First-principles data

Experimentally, unstrained SiC (P63mc) has a band gap of 3.33 eV (optical). When wurtzite silicon carbide ((10-10) in-plane biaxial strain of +2.4%, no out-of-plane cell relaxation) is calculated with GFN1-xTB (tight binding), the calculated bandgap is 2.63 eV.

When calcium sulfate (CaSO<sub>4</sub>) (space group F-43m, cubic) is calculated with r2SCAN meta-GGA, the calculated bandgap is 5.72 eV.